Calculated properties

At the LC-ωPBE+SOC level, PbCaAg₂Br₆ in R3 (remark: doubtful: the step to a band edge, which was taken from another method's bands, may not hold here) shows a calculated band gap of 8.08 eV.
At the HSE06 level, BVO₄ in I4₁/amd shows a calculated band gap of 2.40 eV.
At the HSEsol level, NiCrP in P6̄2m shows a calculated band gap of 0.00 eV.
At the r2SCAN level, In₂Sc₂AlN₅ in Imm2 shows a calculated band gap of 1.96 eV.
According to HSE06, InSiP in R3m has a calculated band gap of 1.51 eV.
At the r2SCAN+rVV10 level, CrSbF₆ in R3̄ (shear strain of +1.5% between the [11̄00] and [0001] directions) shows a calculated band gap of 2.84 eV.
According to HISS+SOC, Y₂Si₃ in Imm2 has a calculated band gap of 0.00 eV.
According to PBE0, HgMg5S3Se3 in P3m1 has a calculated band gap of 2.98 eV.
According to HSE06+D3(BJ), Cu₂BaO₂ in I4₁/amd has a calculated band gap of 2.63 eV.
At the HSE12s level, Na₂KSbS₂Se₂ in Fmm2 shows a calculated band gap of 2.76 eV.
According to HSE06, bismuth orthotantalate in I4₁/a has a calculated band gap of 4.62 eV. As measured, BiTaO4 (P-1) has a band gap of 2.77 eV (powder, UV-visible diffuse reflectance).
At the PBEsol level, zinc orthogermanate in Cmmm (using the Zn₂SnO₄ cell parameters) shows a calculated band gap of 0.47 eV. When unstrained Zn2GeO4 (R-3) is measured, the band gap is 4.4 eV (powder, diffuse reflectance).
At the r2SCAN level, Heusler TiCo2Al in Fm-3m (+3.6% biaxial strain in the (001) plane) shows a calculated band gap of 0.00 eV.
According to PBEsol, AcCsTeSe in R3m has a calculated band gap of 1.90 eV.
According to HSE06, Sr3InO in Pm-3m (+2% biaxial strain in the (001) plane) has a calculated band gap of 0.00 eV.
At the GLLB-SC level, Al2BP3 in I-4m2 (+4.5% shear strain between [110] and [001]) shows a calculated band gap of 1.59 eV.
According to r2SCAN, BaSr3Zn2 in P4mm has a calculated band gap of 0.00 eV.
At the HSE06 level, LuBa₂SbO₆ in Fm3̄m shows a calculated band gap of 5.36 eV.
According to BEEF-vdW, Sn₂CuPd₂ in P3̄m1 has a calculated band gap of 0.00 eV.
At the HSE06 level, Ag₂Cs₃Cl₂Br₃ in I4/mmm (under uniaxial strain of +2% in the [110] direction, other dimensions fixed) shows a calculated band gap of 3.52 eV.
According to PBE0, SnMgPb₂Te₄ in R3̄m has a calculated band gap of 1.25 eV.
At the PBEsol level, Na₂KAsS₄ in I4̄2m shows a calculated band gap of 1.88 eV.
At the PBE0 level, SrAgSCl in P4/nmm shows a calculated band gap of 2.90 eV.
At the sX-LDA level, Al₂NP in Cm shows a calculated band gap of 0.55 eV.
According to mBJ, anatase (titanium(IV) oxide) (shear strain of +4.5% between the [100] and [001] directions) has a calculated band gap of 3.19 eV. In experiments on unstrained TiO2 (I41/amd), the band gap is 3.4 eV.
At the BLYP level, SrClBr in P4/nmm shows a calculated band gap of 4.22 eV.
According to vdW-DF-C09, InNi₂IrB in P4/mmm has a calculated band gap of 0.00 eV.
At the HISS level, Pd₅Ge in C2/m (using the Cu₅Ge cell parameters) shows a calculated band gap of 0.00 eV.
According to DD-r2SCANH, Nb₂TiBaO₈ in P3̄m1 has a calculated band gap of 5.69 eV.
At the HSE06 level, Ni2CuAl3 in Cmmm (at 5 GPa) shows a calculated band gap of 0.00 eV.
According to PBEsol, La₂Pd₂PBiO₂ in P4mm has a calculated band gap of 0.00 eV.
According to vdW-DF3-opt2, GaSrN in P4/nmm has a calculated band gap of 0.00 eV.